DFT results

compound & space group & system & theory & atomic volume [Å^3/atom] & observed \\
\hline
Mg1 Pb2 S2 Se1 & P-3m1 & under biaxial strain of +2% in the (0001) plane & r²SCAN+rVV10 & 25 & - \\
willemite-II silicon nitride & I-43d & 16 GPa & WC & 9 & Si3N4 (P63/m) at ambient pressure: volume = 10.39 Å³/atom (200 K, diffraction) \\